DFT results

revPBE run on cubic perovskite ZrMgO₃ finished: theoretical smallest direct gap = 1.190 eV
PBE0@PBE run on ordered Ge₀.₄₃₇₅Si₀.₅₆₂₅ (Pm) finished: theoretical smallest direct gap = 1.764 eV
PBE run on Hf₃Si₃N₈ (P6̄) finished: theoretical smallest direct gap = 2.307 eV
HSE06@PBE run on wurtzite ZnO finished: theoretical smallest direct gap = 2.658 eV; vs experiment: band gap = 3.3 eV (hexagonal)
PBEsol run on MgSiN₂ (P6̄m2) finished: theoretical smallest direct gap = 0.697 eV; vs experiment: MgSiN2 (Pna21): smallest direct gap = 6.35 eV (film, optical transmittance)
PBE run on ordered Ge₀.₅Si₂.₅N₄ (Pm) finished: theoretical smallest direct gap = 4.368 eV
PBE run on SnGe₂N₄ (Pm), -1.5% [100] uniaxial strain finished: theoretical smallest direct gap = 0.899 eV
LDA run on PbSnSTe (R3m), pressure: 6 GPa (remark: doubtful: the gap is so narrow that the bands may be crossed or inverted) finished: theoretical smallest direct gap = 0.135 eV
HSE06 run on hafnium platinum selenide (HfPtSe₄) (P2/m), under biaxial strain of +2% in the (100) plane finished: theoretical smallest direct gap = 1.127 eV
r²SCAN+rVV10 run on Y2ScInN4 (C2/m), +1% biaxial strain in the (100) plane finished: theoretical smallest direct gap = 1.852 eV
GW (G0W0@PBE) run on ordered AlAs₀.₂₅P₀.₇₅ (P4̄3m), with the lattice vectors of Ga₄AsP₃ finished: theoretical smallest direct gap = 1.936 eV
PBE0@PBE run on HfGeSi₄N₈ (R3m) finished: theoretical smallest direct gap = 3.590 eV
PBE run on Ba2NaReO6 (Fm-3m) finished: theoretical smallest direct gap = 1.927 eV
PBEsol run on ZrSiO₄ (I4₁/amd) finished: theoretical smallest direct gap = 4.954 eV
GW (G0W0@PBE) run on BiSbS₃ (R3m) finished: theoretical smallest direct gap = 0.625 eV
r2SCAN run on rubidium tantalum niobium oxide (Rb₃TaNb₂O₉) (Cm) finished: theoretical smallest direct gap = 2.879 eV
HSE06@PBE run on tin carbide (SnC) (P3m1) finished: theoretical smallest direct gap = 1.432 eV
PBE run on hexagonal La₂O₂S, +4.5% shear, axes [112̄0] and [11̄00] finished: theoretical smallest direct gap = 3.130 eV
PBE run on MoSeTe, two-dimensional (2D) nanosheet finished: theoretical smallest direct gap = 0.327 eV
PBE+U run on barium strontium titanium oxide (Ba₂SrTi₃O₉) (Cmmm), pressure: 16 GPa finished: theoretical smallest direct gap = 2.538 eV
r2SCAN run on Cd₂SO (P4/mmm), under biaxial strain of +1% in the (110) plane finished: theoretical smallest direct gap = 1.462 eV
PBE0 run on ordered MgS₀.₅Se₀.₅ (R3̄m) finished: theoretical smallest direct gap = 4.467 eV
HSE06@PBE run on lanthanum yttrium niobium oxide (La₂YNbO₇) (Ama2) finished: theoretical smallest direct gap = 4.920 eV
GW (G0W0@LDA) run on rhombohedral TiBaO₃ (R3m), under biaxial strain of -2.4% in the (0001) plane finished: theoretical smallest direct gap = 4.258 eV; vs experiment: unstrained TiBaO3 (tetragonal, P4mm): smallest direct gap = 3.05 eV (single crystal, 298 K, from k^2 extrapolation, optical absorption edge)
PBEsol+D3(BJ) run on Na2CdPbO4 (I-4m2), at 3 GPa finished: theoretical smallest direct gap = 1.215 eV
HSE06@PBE run on strontium aluminum hafnium oxide (SrAl₂HfO₆) (Imm2), under biaxial strain of +3% in the (100) plane finished: theoretical smallest direct gap = 6.008 eV
PBE run on GeSiO4 (P63mc), at 5 GPa finished: theoretical smallest direct gap = 4.398 eV
PBEsol run on zinc blende AlP (F4̄3m), under biaxial strain of +1% in the (001) plane finished: theoretical smallest direct gap = 2.989 eV; vs experiment: unstrained AlP (zincblende, F-43m): smallest direct gap = 3.62 eV (298 K)
HSE06@PBE run on lanthanum yttrium lutetium oxide (La₂YLuO₆) (Cm) finished: theoretical smallest direct gap = 5.959 eV
PBE run on Mg5Se4Te (I-4m2) finished: theoretical smallest direct gap = 2.002 eV
GLLB-SC run on CdMgSiGeO₆ (R3), under biaxial strain of +0.75% in the (0001) plane finished: theoretical smallest direct gap = 4.957 eV
r2SCAN run on chalcopyrite SnZnAs₂, pressure: 6 GPa finished: theoretical smallest direct gap = 0.757 eV; vs experiment: SnZnAs2 (chalcopyrite, I-42d) at ambient pressure: band gap = 0.73 eV (300 K)